Calculated properties

formula  symmetry  case  method  remark  result  observed
corundum-type Mg4Ta2O9  -  at 6 GPa  TPSSh  -  calculated direct band gap 5.383 eV  -
HRhS2  Pmn21  -  HSE06+D3(BJ)  -  calculated direct band gap 1.664 eV; median optical transition energy 3.963 eV  -
ZrVO4  P2/c  AFM, alternating (001) planes  HSE06  -  calculated direct band gap 2.812 eV; maximum spin magnetic moment on a single atom 0.973 μ_B  -
C10H8Br2Cl2Sb2Pt  P-1  -  r²SCAN  -  calculated direct band gap 0.442 eV  -
BiSe2  P-1  at 1 GPa  HSE06+D3(BJ)  -  calculated direct band gap 0.850 eV  -
Ba2HfO4  I4/mmm  -  HSE06  -  calculated direct band gap 5.064 eV; arithmetic mean of the Voigt and Reuss shear moduli 63.04 GPa; modulus of elasticity (Hill average) 160.7 GPa; elastic modulus C11 239.8 GPa; elastic modulus C12 57.66 GPa; elastic modulus C13 69.56 GPa  -
OCl2  I41/amd  -  HSE06+D3  -  calculated direct band gap 3.228 eV  -
SiH4  C2/c  at 2 GPa  r2SCAN0  -  calculated direct band gap 8.337 eV  -
Cs2AgBiCl6 double perovskite  Fm-3m  -  DSH  -  calculated direct band gap 5.030 eV  -
LiGaTe2  I4/mcm  -  HSE06  -  calculated direct band gap 0.829 eV  LiGaTe2 (chalcopyrite, I-42d): band gap 2.31 eV
CuCd2GaS4  I-42m  -1.5% uniaxial strain along [001], other dimensions held  PBEsol0  -  calculated direct band gap 2.532 eV  -
TlCu3Se2  C2/m  +3% (001) biaxial strain, out-of-plane dimension fixed  PBEsol  doubtful: the gap is so narrow that the bands may be crossed or inverted  calculated direct band gap 0.250 eV  -
Be2Zn3S5  R3m  -  r²SCAN  -  calculated direct band gap 3.384 eV  -
Te2Se  R3m  +2.4% (0001) biaxial strain  rMGGAC  -  calculated direct band gap 1.066 eV  -
HfO2  Pmn21  +1.12% shear deformation between [100] and [010]  M06-2X  -  calculated direct band gap 8.855 eV  unstrained HfO2 (monoclinic, P21/c): smallest direct gap 5.61 eV (powder, 300 K, diffuse reflectance)
RuAl2  Fddd  +1% biaxial strain in the (001) plane  HSE12  -  calculated direct band gap 1.887 eV  -